DFT results

delafossite AgFeO2 in R-3m
functional: r2SCAN+rVV10
cell volume per atom: 12.2 Å3/atom
experimental value: volume = 12.39 Å³/atom (diffraction)

GaP₄Si₃ in P4₃32
functional: r2SCAN+rVV10
cell volume per atom: 21.1 Å3/atom

Bi₄KPd₃ in P3̄m1
functional: r2SCAN+rVV10
cell volume per atom: 26.6 Å3/atom

KNO₂W in Pma2
functional: r2SCAN+rVV10
cell volume per atom: 12.4 Å3/atom

P₇SiTh₆ in R3
functional: r2SCAN
cell volume per atom: 23.4 Å3/atom

AsIn₃Se₃ in P3m1
functional: r2SCAN+rVV10
cell volume per atom: 27.7 Å3/atom

CaNaO₁₀PSiTi₂ in C2
functional: r2SCAN
cell volume per atom: 11.4 Å3/atom

Bi₃Br₃O₄Sr in I4mm
functional: rev-vdW-DF2
cell volume per atom: 20.8 Å3/atom

CsAgTe in P4/nmm
functional: r2SCAN+rVV10
cell volume per atom: 34.8 Å3/atom

sodium yttrium chloride (Na₃YCl₆) in R3̄
functional: r2SCAN+rVV10
cell volume per atom: 25.9 Å3/atom
experimental value: Na3YCl6 (P21/c): volume = 25.23 Å³/atom (293 K, diffraction)

Al₈Ir₇Os in Pm3̄m
functional: r2SCAN
cell volume per atom: 13.4 Å3/atom

Al₃Dy₂La₁₀Sn in Pm
functional: r2SCAN
cell volume per atom: 30.7 Å3/atom

Li6BaCu3 in P6/mmm
functional: r2SCAN
cell volume per atom: 21.7 Å3/atom

CsICl4 in I4/mcm
functional: rev-vdW-DF2
cell volume per atom: 37.3 Å3/atom

CuSiYb in P6₃/mmc
functional: r2SCAN
cell volume per atom: 18.7 Å3/atom
experimental value: volume = 17.60 Å³/atom (diffraction)

C₃CaGa in P6/mmm
functional: r2SCAN
cell volume per atom: 13.9 Å3/atom

Li2Ge2VB3O12 in I-4
functional: r2SCAN
cell volume per atom: 10.8 Å3/atom

Li₂P₂Ti in P3̄m1
functional: PBEsol
cell volume per atom: 15.0 Å3/atom

CuPbSeTe₂Y in Cmcm
functional: r2SCAN
cell volume per atom: 27.2 Å3/atom

Al₂CTe in I4̄2d
functional: r2SCAN+rVV10
cell volume per atom: 18.5 Å3/atom

Ca₅HSb₃ in P6₃/mcm, nonmagnetic calculation
functional: HSE06
cell volume per atom: 26.8 Å3/atom

BaF₇LaPb in Imm2
functional: r2SCAN
cell volume per atom: 16.0 Å3/atom

KInO2 in R-3m
functional: optB86b-vdW
cell volume per atom: 14.6 Å3/atom

CaCO3 in R32
functional: r2SCAN
cell volume per atom: 12.4 Å3/atom
experimental value: CaCO3 (R-3c): volume = 12.26 Å³/atom (diffraction)

AlGa₂Nb in I4/mmm
functional: r2SCAN
cell volume per atom: 15.5 Å3/atom

BIO₆Sr₂ in Pm
functional: r2SCAN
cell volume per atom: 14.8 Å3/atom

BrCdSbSr in P3̄m1
functional: HSE06+D3
cell volume per atom: 31.3 Å3/atom

RbTaMoO6 in Cc
functional: r2SCAN
cell volume per atom: 15.8 Å3/atom

Li₂N₃TiV in R3m
functional: r2SCAN
cell volume per atom: 8.7 Å3/atom

AlTeY in P4/nmm
functional: r2SCAN+rVV10
cell volume per atom: 26.2 Å3/atom

Cl₃CsSc in P6₃/mmc
functional: r2SCAN
cell volume per atom: 29.0 Å3/atom
experimental value: volume = 28.28 Å³/atom (diffraction)

PoSnTi in P4/nmm
functional: r2SCAN+rVV10
cell volume per atom: 23.4 Å3/atom